[DFT-PBEsol] Ag3In2Sn3 in R-3m, #166: density of states within about 0.2 eV of the Fermi level = 0.333 states/eV per atom
[DFT-PBEsol] chalcopyrite As2CdGe, +0.75% biaxial strain parallel to (110): lattice constant a = 5.946 Å, lattice constant c = 11.41 Å, density = 5.512 g/cm³, mean distance to the nearest neighbour = 2.498 Å, shortest distance from As to its first shell of neighbours = 2.456 Å, longest distance from As to its first shell of neighbours = 2.632 Å; vs expt.: unstrained As2CdGe (I-42d): a = 5.946, c = 11.213 Å; unstrained As2CdGe (chalcopyrite, I-42d): density 5.6 g/cm³ (298 K, crystalline)
[DFT-PBEsol] AlCoMnRh in F-43m, #216: density of states within about 0.2 eV of the Fermi level = 0.477 states/eV per atom, mean Fermi velocity = 1.736 10⁵ m/s, spin polarisation near the Fermi level = 85.15 %, shear modulus (Hill average) = 105.2 GPa, Young's modulus (Hill average) = 270.6 GPa, elastic constant C11 = 302.1 GPa
[PET-OMat-S (machine-learned potential)] VHf2NbO8 in Cmm2 (remark: without LO-TO splitting): top optical phonon = 776 cm-1
[DFT-r2SCAN] CdH10K6Zn in I-42m, #121, +1% biaxial strain parallel to (001): volume = 18.2 Å³/atom
[PET-OMAD-S+D3(BJ) (machine-learned potential)] HfSe8W2 in P-3m1, #164: volume = 26.1 Å³/atom
[DFT-PBEsol] PdTa6V2 in Immm, #71: volume = 16.3 Å³/atom
[PET-MAD-S 1.6+D3(BJ) (machine-learned potential)] MgSeTe3Zn3 in R3m, #160: shear modulus (Hill average) = 21.42 GPa, Young's modulus (Hill average) = 56.14 GPa, elastic constant C11 = 85.36 GPa, elastic constant C12 = 34.58 GPa, elastic constant C13 = 29.11 GPa, elastic constant C33 = 88.13 GPa
[DFT-PBEsol] IrLaSi2 in Cmcm, #63: density of states within about 0.2 eV of the Fermi level = 0.550 states/eV per atom, shear modulus (Hill average) = 53.90 GPa, Young's modulus (Hill average) = 142.5 GPa, Poisson's ratio (Hill average) = 0.322, longitudinal speed of sound in a polycrystal = 4.921 km/s, transverse speed of sound in a polycrystal = 2.524 km/s
[rVV10] AuGaBrI3 in P1: volume = 36.6 Å³/atom
[DFT-r2SCAN] Ba2CaO7V2 in Cmc21, #36: net moment = 0.00 μB/atom
[PBEsol+DMFT] C3Lu2Mo2 in C2/m, #12, -1.5% biaxial strain parallel to (001): largest lasting moment of a d shell in the paramagnet = 0.049 μB, largest instantaneous moment of a d shell = 1.717 μB, mass enhancement of the quasiparticles = 1.047